Computed values

SnNiBr$_4$, 2D sheet, same cell size and shape as CoNiBr$_4$ by DFT-PBEsol (remark: doubtful) → magnetic moment 0.31 μB per atom
Si$_2$CO$_6$ [C222, #21], under 5 GPa pressure by DFT-PBEsol → theoretical band gap 5.98 eV
14H-SiC by DFT-PBE → lattice constant a 3.094 Å, lattice constant c 35.41 Å, density 3.175 g/cm³, mean distance to the nearest neighbour 1.894 Å, shortest distance from Si to another atom 1.894 Å; vs experiment: a = 3.08, c = 35.277 Å (diffraction); SiC (2H wurtzite, P63mc): density 3.2 g/cm³ (single crystal, X-ray density, X-ray diffraction)
CaZnH4 [Cmmm] by SevenNet-l3i5 (machine-learned potential) (remark: doubtful: it relaxed to a cell whose proportions differ from the given one's by over 8%) → formation energy -0.08 eV per atom
TaSnSe$_4$ [P2/m, #10], under uniaxial strain of +4.5% in the [001] direction by DFT (r2SCAN) (remark: doubtful: it includes the strain energy of another functional's geometry) → energy relative to the unstrained cell 16.14 meV/atom
ordered Sn$_{0.5}$Si$_{0.5}$O$_2$ [F$\bar{4}$3m, #216] by SevenNet-0 (machine-learned potential) (remark: without LO-TO splitting) → highest zone-center phonon 1045 cm⁻¹
LaYS$_3$ [P3m1, #156], under uniaxial strain of -0.5% in the [11$\bar{2}$0] direction by DFT-PBEsol → energy relative to the unstrained cell 0.047 meV/atom, uniaxial stress, positive in tension -0.118 GPa
HfVO$_4$ [P2$_1$/c, #14] by DFT-PBEsol → volume 11.0 Å³ per atom
La$_2$PbS$_4$ [I$\bar{4}$2d, #122] by PBE0@PBE → theoretical smallest direct gap 4.088 eV
Pb$_3$Mn$_2$Si$_4$O$_{14}$ [P321, #150] by DFT (r2SCAN) → largest spin moment on one atom 3.660 μB
AlNbO$_4$ [P2/c, #13] by HSE06@PBE → theoretical band gap 5.20 eV
Ba$_2$ZrSnO$_6$ [P4/mmm, #123] by rigid-ion Morse (force field) → volume 14.4 Å³ per atom